Calculated properties

N₃O₉Y in P2₁/c; r2SCAN+rVV10; formation energy: -1.08 eV/atom
Sr₃Fe₃Nb₀.₂Sb₀.₈Si₂O₁₄ in P321, substitutionally disordered alloy; r2SCAN+U; formation energy: -2.64 eV/atom
NiS₂ in R3̄m; r2SCAN+rVV10; formation energy: -0.34 eV/atom; vs expt.: NiS2 (Pa-3): formation enthalpy -0.491 eV/atom (298 K)
F₂O₆P₂Th in P3̄m1; r2SCAN+rVV10; formation energy: -3.10 eV/atom
GdAl₀.₅Sc₀.₅O₃ in Pnma, substitutionally disordered alloy; r2SCAN; formation energy: -3.66 eV/atom
HfO₄Ti in P1̄; r2SCAN; formation energy: -3.55 eV/atom; vs expt.: HfO4Ti (orthorhombic alpha-PbO2 type, disordered, Pbcn): formation enthalpy -2034 kJ/mol (powder, 298 K, oxide-melt solution calorimetry with tabulated oxide enthalpies)
CoMnNiS₃ in P2₁/m; r2SCAN+rVV10; formation energy: -0.54 eV/atom
TlOBr in Pmmn; r2SCAN+rVV10; formation energy: -0.73 eV/atom
Sn₀.₇₆₂Mo₀.₂₃₈S₂ in P3̄m1, substitutionally disordered alloy; r2SCAN+rVV10; formation energy: -0.53 eV/atom
Ni0.625Cu0.375O in Fm-3m, random alloy; r2SCAN+U; formation energy: -1.01 eV/atom
FeCo₀.₇₃₃Si₀.₂₆₇ in Pm3̄m, substitutionally disordered alloy; r2SCAN; formation energy: -0.15 eV/atom
AuBa₆N₂ in C2/m; r2SCAN+rVV10; formation energy: -0.53 eV/atom
Ba₃NiO₉Sb₂ in P6₃/mmc; r2SCAN+U; formation energy: -2.35 eV/atom
CuCd2GaSe4 in I-42m; r2SCAN+rVV10; formation energy: -0.62 eV/atom
Ti3C2O in C2/m; r2SCAN; formation energy: -1.66 eV/atom
Gd₂Mo₄O₁₅ in P1̄; r2SCAN; formation energy: -2.58 eV/atom
Pd0.492Ag0.508 in Fm-3m, random alloy; r2SCAN; formation energy: -0.06 eV/atom
Sc₃InN₀.₇₅C₀.₂₅ in Pm3̄m, substitutionally disordered alloy; r2SCAN; formation energy: -1.16 eV/atom
Ti3ICl7 in Cm; r2SCAN+U+rVV10; formation energy: -1.76 eV/atom
O₆Sc₂Sr₃ in I4/mmm; r2SCAN; formation energy: -3.37 eV/atom
Zr₀.₅Hf₀.₅CuSi₂ in P4/nmm, substitutionally disordered alloy; r2SCAN; formation energy: -0.51 eV/atom
wolframite-type NiO₄W; r2SCAN+U; formation energy: -1.94 eV/atom; vs expt.: formation enthalpy -1130 kJ/mol (298 K, Kubaschewski's thermochemical tables)
VAl₁.₅Pt₁.₅ in I4/mmm, substitutionally disordered alloy; r2SCAN; formation energy: -0.61 eV/atom
C18H6F6N2O4 in P21/c; r2SCAN+rVV10; formation energy: -0.55 eV/atom
Sc₀.₅V₀.₅Ni₂Sn in Fm3̄m, substitutionally disordered alloy; r2SCAN; formation energy: -0.35 eV/atom
AlSbP (P fraction 0.255) in F4̄3m, substitutionally disordered alloy; r2SCAN+rVV10; formation energy: -0.32 eV/atom
Nb₂.₂₅V₀.₇₅B₂ in P4/mbm, substitutionally disordered alloy; r2SCAN; formation energy: -0.68 eV/atom
Al₁₂O₁₉Sr in P6₃/mmc; r2SCAN; formation energy: -3.32 eV/atom
Fe₃B₀.₂₅C₀.₇₅ in Pnma, substitutionally disordered alloy; r2SCAN; formation energy: 0.08 eV/atom
Zr0.625Sn0.375O2 in Pbcn, random alloy; r2SCAN; formation energy: -3.00 eV/atom
V₂.₂₅Fe₀.₇₅Se₄ in C2/m, substitutionally disordered alloy; r2SCAN; formation energy: -0.85 eV/atom
Pd₀.₂₃₃Zn₀.₇₆₇Cu in Pm3̄m, substitutionally disordered alloy; r2SCAN (remark: The cell didn't keep the structure that is given, since its atoms lie 0.36 Å (rms) from their sites and it was strained by 11%, so its values are those of a distorted form); formation energy: -0.16 eV/atom